DFT results

rhombohedral Ag₃WO₃F₃ (space group R3, rhombohedral) by r2SCAN -> strongest Raman line 885 cm-1, strongest Raman line percent of area 64, strongest Raman line efficiency 1400 ×10⁻⁹ per cm per sr, total Raman efficiency 2200 ×10⁻⁹ per cm per sr, mean electronic permittivity 4.01
In2AlF9 (space group P321) by r2SCAN -> strongest Raman line 65 cm-1, strongest Raman line percent of area 60, strongest Raman line efficiency 13 ×10⁻⁹ per cm per sr, total Raman efficiency 22 ×10⁻⁹ per cm per sr, mean electronic permittivity 1.97
monoclinic GeO₂N (space group Pm, monoclinic) by r2SCAN+rVV10 and r2SCAN -> strongest Raman line 479 cm-1, strongest Raman line percent of area 33, strongest Raman line efficiency 120 ×10⁻⁹ per cm per sr, total Raman efficiency 360 ×10⁻⁹ per cm per sr, mean electronic permittivity 2.58
cubic ZrRhSb (space group F4̄3m, cubic) by r2SCAN -> strongest Raman line 207 cm-1, strongest Raman line percent of area 93, strongest Raman line efficiency 6200 ×10⁻⁹ per cm per sr, total Raman efficiency 6600 ×10⁻⁹ per cm per sr, mean electronic permittivity 15.08
rhombohedral Zn₃Al₂S₆ (space group R3, rhombohedral) by r2SCAN -> strongest Raman line 177 cm-1, strongest Raman line percent of area 27, strongest Raman line efficiency 150 ×10⁻⁹ per cm per sr, total Raman efficiency 550 ×10⁻⁹ per cm per sr, mean electronic permittivity 4.91
tetragonal HgBeTe₂ (space group I4̄2d, tetragonal) by r2SCAN+rVV10 and r2SCAN -> strongest Raman line 131 cm-1, strongest Raman line percent of area 56, strongest Raman line efficiency 6500 ×10⁻⁹ per cm per sr, total Raman efficiency 12000 ×10⁻⁹ per cm per sr, mean electronic permittivity 9.46
LaMg3 (space group Fm-3m) by r2SCAN -> strongest Raman line 188 cm-1
tetragonal Ba₅Au₂O₈ (space group I4/mmm, tetragonal) by r2SCAN -> strongest Raman line 558 cm-1, strongest Raman line percent of area 39, strongest Raman line efficiency 450 ×10⁻⁹ per cm per sr, total Raman efficiency 1200 ×10⁻⁹ per cm per sr, mean electronic permittivity 4.53
wolframite-type gallium niobate by r2SCAN -> strongest Raman line 826 cm-1, strongest Raman line percent of area 22, strongest Raman line efficiency 290 ×10⁻⁹ per cm per sr, total Raman efficiency 1300 ×10⁻⁹ per cm per sr, mean electronic permittivity 5.02
BiSbTe3 (space group P21/m) by r2SCAN+rVV10 and r2SCAN -> strongest Raman line 93 cm-1, strongest Raman line percent of area 20, strongest Raman line efficiency 84000 ×10⁻⁹ per cm per sr, total Raman efficiency 420000 ×10⁻⁹ per cm per sr, mean electronic permittivity 22.08
cristobalite silicon dioxide (space group P4₁2₁2, tetragonal) by r2SCAN -> strongest Raman line 420 cm-1, strongest Raman line percent of area 43, strongest Raman line efficiency 28 ×10⁻⁹ per cm per sr, total Raman efficiency 64 ×10⁻⁹ per cm per sr, mean electronic permittivity 2.20 [measured: electronic permittivity = 2.211 (in the basal plane)]
tetragonal AgGa₅S₈ (space group P4̄2m, tetragonal) by r2SCAN -> strongest Raman line 281 cm-1, strongest Raman line percent of area 23, strongest Raman line efficiency 780 ×10⁻⁹ per cm per sr, total Raman efficiency 3300 ×10⁻⁹ per cm per sr, mean electronic permittivity 5.63
CoAsO4 (space group I41md) by r2SCAN+U and r2SCAN -> strongest Raman line 845 cm-1, strongest Raman line percent of area 36, strongest Raman line efficiency 590 ×10⁻⁹ per cm per sr, total Raman efficiency 1600 ×10⁻⁹ per cm per sr, mean electronic permittivity 5.85
hexagonal AgScO₂ (space group P6₃/mmc, hexagonal) by r2SCAN -> strongest Raman line 399 cm-1, strongest Raman line percent of area 42, strongest Raman line efficiency 110 ×10⁻⁹ per cm per sr, total Raman efficiency 270 ×10⁻⁹ per cm per sr, mean electronic permittivity 5.38
Bi2OS2 (space group P4/nmm) by r2SCAN+rVV10 and r2SCAN -> strongest Raman line 85 cm-1, strongest Raman line percent of area 39, strongest Raman line efficiency 23000 ×10⁻⁹ per cm per sr, total Raman efficiency 59000 ×10⁻⁹ per cm per sr, mean electronic permittivity 13.56
AgScTe2 (space group R3m) by r2SCAN+rVV10 and r2SCAN -> strongest Raman line 56 cm-1, strongest Raman line percent of area 35, strongest Raman line efficiency 3400 ×10⁻⁹ per cm per sr, total Raman efficiency 9800 ×10⁻⁹ per cm per sr, mean electronic permittivity 10.71
tetragonal Zn₂GeTe₄ (space group I4̄2m, tetragonal) by r2SCAN+rVV10 and r2SCAN -> strongest Raman line 142 cm-1, strongest Raman line percent of area 37, strongest Raman line efficiency 19000 ×10⁻⁹ per cm per sr, total Raman efficiency 50000 ×10⁻⁹ per cm per sr, mean electronic permittivity 9.55
orthorhombic BiSbS₃ (space group Pnma, orthorhombic) by r2SCAN+rVV10 and r2SCAN -> strongest Raman line 261 cm-1, strongest Raman line percent of area 36, strongest Raman line efficiency 21000 ×10⁻⁹ per cm per sr, total Raman efficiency 60000 ×10⁻⁹ per cm per sr, mean electronic permittivity 11.59
pyrargyrite silver thioantimonite by r2SCAN+rVV10 and r2SCAN -> strongest Raman line 315 cm-1, strongest Raman line percent of area 32, strongest Raman line efficiency 6200 ×10⁻⁹ per cm per sr, total Raman efficiency 19000 ×10⁻⁹ per cm per sr, mean electronic permittivity 8.53
tetragonal MgAl₂GeN₄ (space group I4̄2m, tetragonal) by r2SCAN -> strongest Raman line 736 cm-1, strongest Raman line percent of area 46, strongest Raman line efficiency 89 ×10⁻⁹ per cm per sr, total Raman efficiency 190 ×10⁻⁹ per cm per sr, mean electronic permittivity 4.49
orthorhombic GeB₄O₇ (space group Pmn2₁, orthorhombic) by r2SCAN -> strongest Raman line 202 cm-1, strongest Raman line percent of area 25, strongest Raman line efficiency 66 ×10⁻⁹ per cm per sr, total Raman efficiency 260 ×10⁻⁹ per cm per sr, mean electronic permittivity 3.52
cubic ZrPdSn (space group F4̄3m, cubic) by r2SCAN -> strongest Raman line 195 cm-1, strongest Raman line percent of area 73, strongest Raman line efficiency 7300 ×10⁻⁹ per cm per sr, total Raman efficiency 9900 ×10⁻⁹ per cm per sr, mean electronic permittivity 18.29
Na3B3O4(OH)4 (space group Cc) by r2SCAN -> strongest Raman line 3418 cm-1, strongest Raman line percent of area 14, strongest Raman line efficiency 21 ×10⁻⁹ per cm per sr, total Raman efficiency 150 ×10⁻⁹ per cm per sr, mean electronic permittivity 2.30
rhombohedral KCd(NO₂)₃ (space group R3, rhombohedral) by r2SCAN -> strongest Raman line 130 cm-1, strongest Raman line percent of area 14, strongest Raman line efficiency 84 ×10⁻⁹ per cm per sr, total Raman efficiency 620 ×10⁻⁹ per cm per sr, mean electronic permittivity 2.72
bradleyite (Na₃Mg(CO₃)(PO₄)) by r2SCAN -> strongest Raman line 963 cm-1, strongest Raman line percent of area 27, strongest Raman line efficiency 21 ×10⁻⁹ per cm per sr, total Raman efficiency 78 ×10⁻⁹ per cm per sr, mean electronic permittivity 2.34
K2ZnBr4 (space group P21) by r2SCAN+rVV10 and r2SCAN -> strongest Raman line 179 cm-1, strongest Raman line percent of area 36, strongest Raman line efficiency 99 ×10⁻⁹ per cm per sr, total Raman efficiency 270 ×10⁻⁹ per cm per sr, mean electronic permittivity 2.80
tetragonal Ga₂MoO₆ (space group P4₂/mnm, tetragonal) by r2SCAN -> strongest Raman line 832 cm-1, strongest Raman line percent of area 35, strongest Raman line efficiency 1000 ×10⁻⁹ per cm per sr, total Raman efficiency 2900 ×10⁻⁹ per cm per sr, mean electronic permittivity 5.99
monoclinic BaSn₃S₄ (space group Pm, monoclinic) by r2SCAN+rVV10 and r2SCAN -> strongest Raman line 183 cm-1, strongest Raman line percent of area 21, strongest Raman line efficiency 8700 ×10⁻⁹ per cm per sr, total Raman efficiency 42000 ×10⁻⁹ per cm per sr, mean electronic permittivity 9.74
orthorhombic lanthanum dititanate (space group Cmc2₁, orthorhombic) by r2SCAN -> strongest Raman line 225 cm-1, strongest Raman line percent of area 11, strongest Raman line efficiency 360 ×10⁻⁹ per cm per sr, total Raman efficiency 3400 ×10⁻⁹ per cm per sr, mean electronic permittivity 5.16
beta-Mg2P2O7 (space group C2/m) by r2SCAN -> strongest Raman line 1050 cm-1, strongest Raman line percent of area 47, strongest Raman line efficiency 45 ×10⁻⁹ per cm per sr, total Raman efficiency 97 ×10⁻⁹ per cm per sr, mean electronic permittivity 2.63
triclinic GeSbF₅ (space group P1, triclinic) by r2SCAN+rVV10 and r2SCAN -> strongest Raman line 485 cm-1, strongest Raman line percent of area 12, strongest Raman line efficiency 43 ×10⁻⁹ per cm per sr, total Raman efficiency 370 ×10⁻⁹ per cm per sr, mean electronic permittivity 2.81
BeCdGe2P4 (space group I-4) by r2SCAN -> strongest Raman line 303 cm-1, strongest Raman line percent of area 33, strongest Raman line efficiency 4700 ×10⁻⁹ per cm per sr, total Raman efficiency 14000 ×10⁻⁹ per cm per sr, mean electronic permittivity 10.39